DFT results

formula, space group, system, theory, remark, result, observed
NbTiSiGe, Pmmm, under 10 GPa pressure, PBEsol, -, density of states within about 0.2 eV of the Fermi level 0.573 states/eV per atom; mean Fermi velocity 4.775 10⁵ m/s, -
LuRu3B2, P6/mmm, -, r2SCAN, -, density of states within about 0.2 eV of the Fermi level 0.600 states/eV per atom, -
B1 PbTe, -, +1.5% axial strain along [001] at fixed cross-section, PBE, -, "energy relative to the unstrained cell 2.424 meV/atom; uniaxial stress, positive in tension 1.433 GPa", -
LiBiO2, I4_1/amd, lattice fixed to that of LiLuO2, PBEsol, -, mean distance to the nearest neighbour 2.167 Å; mean distance from the Bi site to its 6 nearest neighbours 2.345 Å, -
B11 ZrAg, P4/nmm, -, LDA, -, volume 18.9 Å³/atom, volume 19.85 Å³/atom (diffraction)
LaAu2, P6/mmm, -, r2SCAN, without LO-TO splitting, highest zone-center phonon frequency 133 cm-1, -
Ga4N3F3, C2, -, PET-MAD-S 1.6 (machine-learned potential), -, lowest optical phonon at the zone centre (negative if imaginary) 137.6 cm⁻¹, -
GeSe, -, two-dimensional structure, rVV10, -, ionization energy 4.78 eV, -
Tl4HfSnF12, P-3m1, -, LDA, -, volume 15.6 Å³/atom, -
SrCaAsBr, P4/mmm, -, WC, -, formation energy -1.67 eV/atom, -
AlV2O4, Fd-3m, -, r2SCAN, -, net magnetic moment 0.71 μB/atom, -
L12 Ni3Ge, -, -, PBE, doubtful, density of states within about 0.2 eV of the Fermi level 0.496 states/eV per atom, -
PbO, -, sheet, r2SCAN, -, ionization energy 5.01 eV, -
NiV2O6, C2/m, -, LDA, doubtful, mean electron effective mass 3.32 m_e, -
AlGaNSb, Pc, +0.5% uniaxial strain along [001], PBE, -, longest distance from N to its first shell of neighbours 2.175 Å; mean transverse strain -0.095 %, -
LiIn, Pm-3m, -, PBEsol, -, density of states within about 0.2 eV of the Fermi level 0.296 states/eV per atom; mean Fermi velocity 12.43 10⁵ m/s, -
La2ScAlO6, I4/m, +0.5% biaxial strain in the (100) plane, PBEsol, -, lattice constant c 7.891 Å; density 6.207 g/cm³; mean distance to the nearest neighbour 2.035 Å; shortest distance from Sc to its first shell of neighbours 2.051 Å; longest distance from Sc to its first shell of neighbours 2.074 Å; strain normal to the (100) plane -0.380 %, -
TaNb2C3, Immm, "(001) biaxial strain, ε = +2%", r2SCAN, -, theoretical band gap 0.00 eV, -
KHgAs, P6_3mc, -, AM05, without LO-TO splitting, highest zone-center phonon frequency 162 cm-1, -
GeBi2S4, -, sheet, r2SCAN, doubtful, electron affinity 6.10 eV, -
PtCo2Ni, P3m1, -, PET-OMat-S (machine-learned potential), -, lowest optical phonon at the zone centre (negative if imaginary) 77.16 cm⁻¹, -
KScSn2O6, Amm2, -, HSE06, -, theoretical band gap 3.01 eV, -
PbTi2SiO8, P3m1, under 1 GPa pressure, PBEsol, -, change in volume -1.051 %, -
Re2WTiTe8, Pm, under 0.5 GPa pressure, PBE+D3(BJ), -, lattice constant a 6.313 Å; lattice constant b 3.440 Å; lattice constant c 13.24 Å; density 9.416 g/cm³; mean distance to the nearest neighbour 2.710 Å; shortest distance from W to its first shell of neighbours 2.688 Å, -